We ran PET-OMat-S (machine-learned potential) on SrRuIrSi2 [I-4m2] and found that its lowest q = 0 optical phonon frequency ν_opt (minus sign if imaginary) is 124.5 cm^-1.

We ran HSE06 hybrid DFT on MgBi₂O₆ [C2/m, No. 12] and found that its lowest q = 0 optical phonon frequency ν_opt (minus sign if imaginary) is -149.4 cm^-1.

When ZrTi2S5Se [Cm] is calculated with HSE06 hybrid DFT (remark: doubtful: it includes the strain energy of another functional's geometry), the formation energy is -1.51 eV/atom.

When fluorite-type lutetium dihydride (shear strain of +1.5% between the [001] and [110] directions) is calculated with GGA-PBEsol, the lowest q = 0 optical phonon frequency ν_opt (minus sign if imaginary) is 983.7 cm^-1, the electron-phonon interaction constant lambda is 0.264 and the electron mean free path (EMFP) at 300 K is 12.00 nm.

When MgBeZn₄Se₂Te₄ [Cm, No. 8] is calculated with PET-OMAD-S+D3(BJ) (machine-learned potential), the formation energy is -0.48 eV/atom.

We ran r2SCAN meta-GGA on Sn₃Pb₂Si₃ [Amm2, No. 38] and found that its lowest q = 0 optical phonon frequency ν_opt (minus sign if imaginary) is 23.31 cm^-1.

We ran GGA-PBEsol on SiSn [P6̄m2, No. 187] (at 3 GPa) and found that its lowest q = 0 optical phonon frequency ν_opt (minus sign if imaginary) is 36.12 cm^-1, its mean κ_lat (T = 300 K) is 43.88 W/mK, its lattice thermal conductivity κ⊥ (normal to c) at 300 K is 49.37 W/mK, its κL along the c axis at 300 K is 32.89 W/mK and its κl,avg (300 K, no isotope scattering) is 49.90 W/mK.

We ran r2SCAN meta-GGA on Ti₆C [P3̄1m, No. 162] (in the Ti₆N lattice) (remark: without LO-TO splitting) and found that its maximum zone-center phonon frequency (no LO-TO splitting) is 611 cm^-1.

When AlTiSiN [P63mc] is calculated with MS2, the DOS within ~0.2 eV of EF is 0.564 states/eV per atom.

We ran GGA-PBEsol on In₄LiI₅ [R3̄m, No. 166] (remark: without LO-TO splitting) and found that its maximum zone-center phonon frequency (no LO-TO splitting) is 212 cm^-1.

When Ta₂NbW₃C₄ [Pm, No. 6] is calculated with RPA@r²SCAN (remark: doubtful: it includes the strain energy of another functional's geometry), the ΔE_mix vs. R3̄m TaNb₂C₂ and R3̄m TaW₂C₂ is -0.676 meV per atom.

We ran GGA-PBEsol on Ti₄CuAl₅ [P6̄m2, No. 187] and found that its DOS within ~0.2 eV of EF is 0.928 states/eV per atom, its isotropic shear modulus μ (Hill approximation) is 51.43 GPa, its VRH Young's modulus is 134.1 GPa, its second-order elastic constant C11 is 151.8 GPa, its second-order elastic constant C12 is 96.89 GPa and its second-order elastic constant C13 is 73.37 GPa.

When Rh₂Zr₃Cd [Fmmm, No. 69] is calculated with TPSS (remark: doubtful: it includes the strain energy of another functional's geometry), the formation energy is -0.15 eV/atom.

When CdMg₃Se₄ [Pmm2, No. 25] is calculated with revTPSS, the computed Eg (direct) is 2.148 eV.

Experimentally, BN (hexagonal (layered), P63/mmc) has a smallest direct gap of 6.42 eV (film, 300 K, photocurrent excitation spectroscopy). When h-boron nitride (shear strain of +4.5% between the [112̄0] and [11̄00] directions) is calculated with HISS, the computed Eg (direct) is 6.614 eV.

Measurements on unstrained NbS2 (P63/mmc) find a band gap of 0 eV (a metal, no gap). When 2H-niobium disulfide [P6₃/mmc, No. 194] ([112̄0] axis strained uniaxially by +1%) is calculated with HISS, the computed energy band gap is 0.00 eV.

We ran HSE06 hybrid DFT on Mg2Bi3As [C2] (on the lattice of Mg2Sb3As) and found that its computed Eg (direct) is 0.665 eV.

We ran Stillinger-Weber (force field) on Hg2Cd3S4Se [R3m] (+2% biaxial strain in the (0001) plane) and found that its volume is 26.2 Å3/atom.

When NbAu₂ [P6/mmm, No. 191] (at 8 GPa) is calculated with DFT-LDA, the lowest q = 0 optical phonon frequency ν_opt (minus sign if imaginary) is 37.20 cm^-1.

We ran PET-MAD-S 1.6 (machine-learned potential) on Hg₂SSe [P4̄m2, No. 115] (in the Cd₂SSe lattice) (remark: without LO-TO splitting) and found that its maximum zone-center phonon frequency (no LO-TO splitting) is 250 cm^-1.

We ran r²SCAN+D3(BJ) on calcium zinc oxysulfide (CaZnOS) [P6₃mc, No. 186] ([112̄0] axis strained uniaxially by -1.5%) and found that its volume is 16.9 Å3/atom.

When CdMg₃S₃Se [R3m, No. 160] is calculated with HSE06 hybrid DFT, the volume is 24.3 Å3/atom.

We ran optB88-vdW on TaPt₂ [Cmcm, No. 63] ([100] axis strained uniaxially by +0.75%) and found that its computed energy band gap is 0.00 eV.

When Sn2Sc2Se5 [P-3m1] is calculated with HSE06 hybrid DFT, the computed energy band gap is 0.33 eV.

When Pb3As4 [P-43m] is calculated with WC, the DOS within ~0.2 eV of EF is 0.135 states/eV per atom.

When Tl₆WO₁₂ [R3̄, No. 148] is calculated with GGA-PBEsol (remark: without LO-TO splitting), the maximum zone-center phonon frequency (no LO-TO splitting) is 778 cm^-1.

When BaPdBiO6 [P312] is calculated with rMS-RPBEl, the DOS within ~0.2 eV of EF is 1.019 states/eV per atom.

In the lab, PbO2 (β, P42/mnm) shows an optical gap of 1.7 eV. We ran HSE06 hybrid DFT on PbO2 [Pnma] (remark: doubtful) and found that its computed energy band gap is 0.58 eV.

When Ta3AlB8 [P6/mmm] is calculated with PET-OMAD-S (machine-learned potential), the second-order elastic constant C44 is 80.47 GPa, the Poisson's ratio νH in the Hill approximation is 0.264, the longitudinal sound speed in the polycrystalline material is 6.361 km/s, the transverse acoustic velocity vT in polycrystalline form is 3.604 km/s and the θD from elastic constants is 575.2 K.

When Li₂SiS₃ [Cmc2₁, No. 36] is calculated with r2SCAN meta-GGA (remark: without LO-TO splitting), the maximum zone-center phonon frequency (no LO-TO splitting) is 593 cm^-1.

We ran GGA-PBEsol on alpha-Sr2VO4 [I4/mmm] and found that its DOS within ~0.2 eV of EF is 0.324 states/eV per atom, its spin polarization around the Fermi energy is 82.46 % and its maximum site-projected spin moment is 0.632 Bohr magnetons.

When MgTiGa₂ [P4/mmm, No. 123] ([001] axis strained uniaxially by +1.6%) is calculated with AM05 (remark: without LO-TO splitting), the maximum zone-center phonon frequency (no LO-TO splitting) is 329 cm^-1.